DFT results

Calculations on orthorhombic VPbO3Cl (#62) (after r2SCAN+rVV10 structural relaxation) with DD-r2SCANH with spin-orbit coupling yield a calculated electronic band gap of 3.65 eV. In experiments on it, the band gap is 2.25 eV (powder, diffuse reflectance).
Calculations on double perovskite WMgBa2O6 (#225) with r2SCAN+rVV10 yield a calculated electronic band gap of 3.32 eV.